compound  space group  method  result  experiment
B1 quicklime  -  r2SCAN+rVV10  a 4.780 Å  a = 4.81 Å (powder, X-ray diffraction)
VCo3  P63/mmc  GGA-PBEsol  a 4.910 Å  a = 5.032, c = 12.27 Å (diffraction)
CrOCl  Pmmn  GGA-PBEsol  a 3.128 Å; lattice parameter b 3.840 Å; c 8.176 Å  a = 3.179 Å (on the paper's own axes)
Lu7CsS11  Cmce  r2SCAN+D3  a 15.158 Å; lattice parameter b 13.291 Å; c 18.696 Å  a = 15.228, b = 13.357, c = 18.777 Å (293 K, diffraction, on the paper's own axes)